t-HfO2, -0.8% [100] uniaxial strain by r2SCAN → V/N 11.1 A^3/atom [expt.: unstrained HfO2 (P21/c): volume 11.53 Å³/atom (diffraction)]
HgCdMgTe3 [#156] by PBEsol+D3(BJ) → ΔE_f -0.36 eV atom⁻¹
Ti2HfN3 [#15] by RPBE → ΔE_f -1.73 eV atom⁻¹
AlInO3, 2D slab by HSEsol (remark: doubtful) → electron affinity 7.25 eV
W3Nb3C5 [#8] by r2SCAN → minimum distance from Nb to its nearest neighbors 2.089 Å, longest Nb bond length in the first coordination shell 2.277 Å
CdBe2LiGe [#129] by PET-OMAD-S (machine-learned potential) → elastic stiffness c11 64.62 GPa, elastic stiffness c12 71.78 GPa, elastic stiffness c13 40.19 GPa, elastic stiffness c33 127.1 GPa, elastic stiffness c44 19.13 GPa
CdHgZnSe3 [P3m1] by Stillinger-Weber (force field) → bulk modulus 57 GPa
InYN2 [#123] by PET-MAD-S 1.6 (machine-learned potential) (remark: without LO-TO splitting) → highest optical phonon frequency at Γ 462 cm-1
β-CuCl, -2% [1-100] uniaxial strain by PBE → lowest Γ-point phonon frequency excluding acoustic modes (imaginary reported as negative) 35.11 cm-1
FeMn [Pm-3m], at 10 GPa by PBEsol → V/N 10.3 A^3/atom
Hf2SrBaO6 [#225] by PBE (remark: doubtful) → harmonic mean of the directional hole effective masses 1.261 m_0
C [#69], +2% [100] uniaxial strain by HSE06 → calculated E_g 0.00 eV [expt.: unstrained C (diamond, Fd-3m): band gap 5.48 eV (0 K)]
α-quartz SiO2, under 5 GPa pressure by PET-MAD-S 1.6 (machine-learned potential) → V/N 11.4 A^3/atom [expt.: SiO2 (P3121) at ambient pressure: volume 12.58 Å³/atom (diffraction)]
Li2ZnGe [Cmcm] by SevenNet-0 (machine-learned potential) (remark: without LO-TO splitting) → highest optical phonon frequency at Γ 341 cm-1
CuAu-I ordered InGaAs2 [P-4m2] by LDA → lowest Γ-point phonon frequency excluding acoustic modes (imaginary reported as negative) 60.73 cm-1
In2ScBN4 [#6] by BLYP → effective mass of electrons 0.20 m_0
ThCr2Si2-type Ni2BaAs2 by PBEsol → V/N 19.3 A^3/atom
ordered Mg0.25Zn0.75Te [#121], -0.8% [110] uniaxial strain by HSE06@PBE → calculated smallest direct gap 2.305 eV [expt.: unstrained Mg0.25Zn0.75Te (alloy, F-43m): band gap 2.4 eV (UV-vis-NIR transmittance)]
Mg3Au [#187] by AM05 → near-Fermi-level density of states (DOS, window half-width ≈ 0.2 eV) 0.345 states/eV per atom, average v_F 8.664 10⁵ m/s
Hf3Nb2Te10 [P-3m1], on the lattice of Hf3V2Te10 by PBE (remark: doubtful: the average over energy may be far from the value at the Fermi level itself, and can even change the other way) → near-Fermi-level density of states (DOS, window half-width ≈ 0.4 eV) 0.420 states/eV per atom
Ge2NF [#39] by rev-vdW-DF2 → V/N 14.8 A^3/atom
NbHfSe4 [#166], under 6 GPa pressure by r2SCAN → V/N 19.5 A^3/atom
NaMn7O7F [P3m1], +1.6% uniaxial strain along [0001], other dimensions held by PBE (remark: not the ground state) → magnetic moment 2.19 Bohr magnetons per atom
V2Ti3MoN6 [#25] by MACE-MPA-0 (machine-learned potential) (remark: without LO-TO splitting) → highest optical phonon frequency at Γ 507 cm-1
Ga2InP3 [#36] by HSE06@PBE → calculated E_g 1.80 eV
MoTaS2Te2 [#187] by LDA → ΔE_f -0.75 eV atom⁻¹
SrC2N2Se2 [#15], -3.6% [001] uniaxial strain by HSE06@PBE → calculated smallest direct gap 4.241 eV
Li3Fe3PdO8 [R-3m] by MACE-MPA-0 (machine-learned potential) → V/N 10.5 A^3/atom
NbZr6N7 [#166] by MACE-MPA-0 (machine-learned potential) → elastic stiffness c44 146.1 GPa, ν_H 0.301, longitudinal wave speed c_L in a polycrystal 7.545 km/s, transverse acoustic velocity v_T in polycrystalline form 4.028 km/s, Debye temperature from elastic wave velocities 584.2 K
ScLiN2Cl2 [#14] by LAK (remark: doubtful: it includes the strain energy of another functional's geometry) → ΔE_f -1.30 eV atom⁻¹
Ag5LaBa2S6 [#12], (001) plane strained biaxially by +2.4% by CHGNet 0.3.0 (machine-learned potential) → energy relative to the unstrained structure 4.236 meV per atom, direction-averaged in-plane stress σ_ip (positive for tension) 1.074 GPa
TiZrPb2O6 [#25], (001) plane strained biaxially by +1%, remaining dimensions unchanged by PBEsol (remark: doubtful) → harmonic mean of the directional hole effective masses 0.542 m_0